First-principles data

r2SCAN run on GaSc4N5 (space group Immm, #71) finished: lowest optical phonon at the zone centre (negative if imaginary) = 48.81 cm⁻¹
r²SCAN+SOC run on InAuZr (space group P-6m2, #187) finished: volume = 20.3 Å³/atom
PBEsol run on YCuAu4 (space group R3m) finished: resistivity at 300 K = 49.9 μΩ cm
r2SCAN run on Sr2Mg3O5 (space group Immm), +0.8% uniaxial strain along [001] (remark: without LO-TO splitting) finished: highest zone-center phonon = 586 cm-1
HSE06 run on ScKSSe (space group P3m1, #156) finished: computed band gap = 2.80 eV
vdW-DF2 run on HfScYMgO6 (space group R3, #146) (remark: doubtful) finished: hole mass (harmonic mean over directions) = 2.954 m_e
PBEsol run on Cu3Na2KP2 (space group R-3m, #166) (remark: doubtful) finished: electron effective mass = 0.17 m_e
PBEsol run on TaCr2 (space group Fd-3m), +1.5% biaxial strain in the (111) plane finished: volume = 13.6 Å³/atom [expt.: unstrained TaCr2 (P63/mmc): volume = 14.11 Å³/atom (diffraction)]
PBEsol run on GaAl3O4 (space group P1, #1) finished: static dielectric constant = 7.3
PBEsol run on VPbO2H (space group P4/mmm, #123) (remark: not the ground state; doubtful) finished: shear modulus (Hill average) = 60.79 GPa, Young's modulus (Hill average) = 157.8 GPa, elastic constant C11 = 252.1 GPa, elastic constant C12 = 117.1 GPa, elastic constant C13 = 83.47 GPa, elastic constant C33 = 150.7 GPa
PET-OMat-S (machine-learned potential) run on TiYB4 (space group P6/mmm, #191) finished: bulk modulus = 191 GPa
PBEsol run on Pt3Ta (space group Pm-3m, #221), on the lattice of TaRu3 finished: density of states within about 0.2 eV of the Fermi level = 1.149 states/eV per atom, mean Fermi velocity = 2.825 10⁵ m/s, Drude plasma energy (mean over directions) = 4.740 eV, resistivity times mean free path, ρλ (mean over directions) = 7.313 10⁻¹⁶ Ω m²